Calculations on melilite-type Ca2MgSi2O7 with r2SCAN+D3 yield a calculated E_g^dir of 5.75 eV.
Calculations on hexagonal La5Ge3 (space group P6_3/mcm) with DFT-r2SCAN yield a total magnetic moment per atom of 0.2 μB per atom.
Calculations on inverse spinel MgIn2S4 (space group Imma) (using the r²SCAN-relaxed structure) with HSE06 with spin-orbit coupling yield a calculated bandgap energy of 2.0 eV.
When EuVO4 (I41/amd) is measured, a = 7.236, c = 6.365 Å (tetragonal zircon-type, 300 K, powder XRD). Calculations on tetragonal EuVO4 (space group I4_1/amd) with vdW-DF3-opt2 yield an a of 7.267 Å and a c lattice constant of 6.384 Å.
Calculations on cubic Zr3Al (space group Pm-3m) with DFT-r2SCAN yield a spin contribution to the Zr magnetic moment of 0.00 μ_B.
Measurements on AgI (P63mc) find a bulk modulus of 24 GPa (B4, 295 K). With AM05, we obtain for wurtzite AgI a compression modulus of 30 GPa.
In experiments on MoSi2 (I4/mmm), the volume is 13.42 Å³/atom (diffraction). With RPBE, we obtain for alpha-MoSi2 a V/N of 14 A^3/atom.
Calculations on monoclinic CsBiGeS4 (space group P2_1/c) with DFT-r2SCAN yield a binding energy per atom relative to free atoms of 3.43 eV atom⁻¹.
Experimentally, BeH2 (Ibam) has a = 4.16, b = 9.082, c = 7.707 Å (diffraction, on the paper's own axes). Calculations on α-BeH2 (space group Ibam) with LAK yield an a of 4.169 Å, a length of lattice vector b of 9.094 Å and a c lattice constant of 7.684 Å.
Experimentally, SrHfO3 (Pnma) has a formation enthalpy of -426.26 kcal/mol (298 K). With DFT-PBE, we obtain for orthorhombic perovskite SrHfO3 (space group Pnma) a formation enthalpy of -3.3 eV atom⁻¹.
With HSEsol, we obtain for rhombohedral NaYbS2 (space group R-3m) a spin contribution to the Yb magnetic moment of 0.97 μ_B.
With optB88-vdW, we obtain for monoclinic RbAuI3 (space group C2/m) a formation enthalpy of -0.7 eV atom⁻¹.
Calculations on chalcopyrite MnGeAs2 with DFT-HSE06 yield a spin contribution to the Mn magnetic moment of 4.32 μ_B.
Experimentally, B4C (R-3m) has a shear modulus of 188 GPa (ceramic, hot-pressed, 99.6% dense, resonance frequency), a Young's modulus of 448 GPa (ceramic, hot pressed) and a Poisson's ratio of 0.21 (298 K, approximate value). With r2SCANh, we obtain for monoclinic B4C (space group Cm) a rigidity modulus μ of the isotropic aggregate of 217 GPa, an E_iso of 505 GPa and a polycrystalline Poisson's ratio ν of 0.164.
Experiment gives TaC (Fm-3m) a = 4.455 Å (cubic). Calculations on rock-salt TaC with r2SCAN-L yield an a of 4.476 Å.
In the lab, SrCrO4 (P21/c) shows a volume of 14.26 Å³/atom (diffraction). Calculations on monoclinic SrCrO4 with rVV10 yield a V/N of 15 A^3/atom.